DFT results

At the WC level, Ta2Zn (Fmmm) shows a R at 589 nm of 54.09 %, a RI at 589 nm of 3.036, a k (589 nm) of 3.188, a RI at 193 nm of 1.384 and a k (193 nm) of 2.567.

According to GGA-PBEsol, Mo7W5 (P2/m) ((001) biaxial strain, ε = -1%) has a R at 589 nm of 59.41 %, a k (589 nm) of 3.797, a RI at 193 nm of 1.028 and a k (193 nm) of 3.457.

At the LAK level, SbBi3 (Im-3m) shows a R at 589 nm of 97.28 %, a RI at 589 nm of 0.185, a k (589 nm) of 5.085, a RI at 193 nm of 2.154 and a k (193 nm) of 1.065.

At the GGA-PBEsol level, GaAg2Au2 (P4/mbm) (-3% [110] uniaxial strain) (remark: doubtful: two programs disagree under PBEsol) shows a R at 589 nm of 78.86 %, a k (589 nm) of 3.901 and a RI at 193 nm of 1.211.

At the GGA-PBEsol level, B2 TiRu (Pm-3m) (-0.5% uniaxial strain along [111]) shows a R at 589 nm of 61.40 %, a RI at 589 nm of 5.685, a k (589 nm) of 3.772, a RI at 193 nm of 0.850 and a k (193 nm) of 2.875.

According to r²SCAN, AlIrZrBe (P-42m) has a R at 589 nm of 48.22 %, a RI at 589 nm of 4.251, a k (589 nm) of 2.295, a RI at 193 nm of 1.733 and a k (193 nm) of 2.599.

According to HSE06+BSE, AlHf2NbO8 (I-4m2) (-2.4% biaxial strain in the (001) plane, other dimensions held) has a R at 589 nm of 13.79 % and a RI at 589 nm of 2.181.

According to GGA-PBEsol, FePd2Pt5 (I4/mmm) (at 1.5 GPa) has a R at 589 nm of 74.25 %, a RI at 589 nm of 2.414, a k (589 nm) of 5.084, a RI at 193 nm of 1.242 and a k (193 nm) of 1.486.

At the GGA-PBEsol level, Sr6CTeCl6 (P4/mmm) shows a R at 589 nm of 12.97 %, a RI at 589 nm of 1.973, a k (589 nm) of 0.478, a RI at 193 nm of 2.014 and a k (193 nm) of 0.949.

According to r2SCAN+D3(BJ), W2TiS2Se4 (P3m1) has a R at 589 nm of 34.01 %, a RI at 589 nm of 3.683, a k (589 nm) of 0.627, a RI at 193 nm of 1.647 and a k (193 nm) of 2.224.

At the r²SCAN level, GaInCu2Pd4 (I4/mmm) shows a R at 589 nm of 60.81 %, a RI at 589 nm of 2.537, a k (589 nm) of 3.658 and a k (193 nm) of 1.681.

According to r²SCAN, Cu4CaP2 (R-3m) has a R at 589 nm of 45.13 %, a RI at 589 nm of 3.679, a k (589 nm) of 2.220, a RI at 193 nm of 1.772 and a k (193 nm) of 1.736.

At the AM05 level, AgCu (Pmma) shows a R at 589 nm of 68.92 %, a RI at 589 nm of 1.235, a k (589 nm) of 3.301, a RI at 193 nm of 1.079 and a k (193 nm) of 1.301.

According to r²SCAN, Nb (Im-3m) ((110) biaxial strain, ε = -1.6%) has a R at 589 nm of 54.98 %, a k (589 nm) of 3.256, a RI at 193 nm of 0.857 and a k (193 nm) of 3.031. As measured, unstrained Nb (Im-3m) has a refractive index of 2.36 (at 751 nm).

According to LAK, Ge7Si2C3 (P3m1) has a R at 589 nm of 29.86 %, a RI at 589 nm of 3.393, a k (589 nm) of 0.226, a RI at 193 nm of 1.791 and a k (193 nm) of 2.840.

At the HSE12 level, Zn2BePbTe4 (P3m1) shows a R at 589 nm of 30.04 %, a RI at 589 nm of 3.412, a k (589 nm) of 0.203, a RI at 193 nm of 1.761 and a k (193 nm) of 2.482.

According to r2SCAN0, ReRb3O4 (Imm2) (+2.4% [001] uniaxial strain) has a R at 589 nm of 7.953 %, a RI at 589 nm of 1.786, a k (589 nm) of 0.000, a RI at 193 nm of 2.070 and a k (193 nm) of 0.288.

At the r²SCAN level, Al4InN2P3 (I-4m2) shows a R at 589 nm of 24.64 %, a RI at 589 nm of 2.958, a k (589 nm) of 0.185, a RI at 193 nm of 2.168 and a k (193 nm) of 2.413.

According to HSE06+BSE, SnPbO3 (R3c) has a R at 589 nm of 18.91 % and a RI at 589 nm of 2.539.

At the r²SCAN level, PbVHf2 (P4/mmm) shows a R at 589 nm of 47.42 %, a RI at 193 nm of 1.134 and a k (193 nm) of 2.282.

At the GGA-PBEsol level, chalcopyrite SnCdAs2 (I-42d) ((110) biaxial strain, ε = +1.5%) shows a R at 589 nm of 37.71 %, a RI at 589 nm of 3.288, a k (589 nm) of 1.651, a RI at 193 nm of 1.007 and a k (193 nm) of 2.262. In the lab, unstrained SnCdAs2 (I-42d) shows a refractive index of 3.7 (experimental value quoted from a compilation).

At the r²SCAN level, Au2Pd6Re (C2/m) (+1% biaxial strain parallel to (010), zero out-of-plane strain) shows a R at 589 nm of 68.55 %, a RI at 589 nm of 2.882, a k (589 nm) of 4.646, a RI at 193 nm of 1.069 and a k (193 nm) of 1.675.

At the mTASK level, Pb5S2SeTe2 (I4mm) shows a R at 589 nm of 39.75 %, a RI at 589 nm of 4.349, a k (589 nm) of 0.508, a RI at 193 nm of 0.938 and a k (193 nm) of 1.804.

At the MS1 level, CuNi4La2Si3 (P-4m2) shows a R at 589 nm of 55.31 %, a RI at 589 nm of 2.401, a k (589 nm) of 3.150, a RI at 193 nm of 1.615 and a k (193 nm) of 2.031.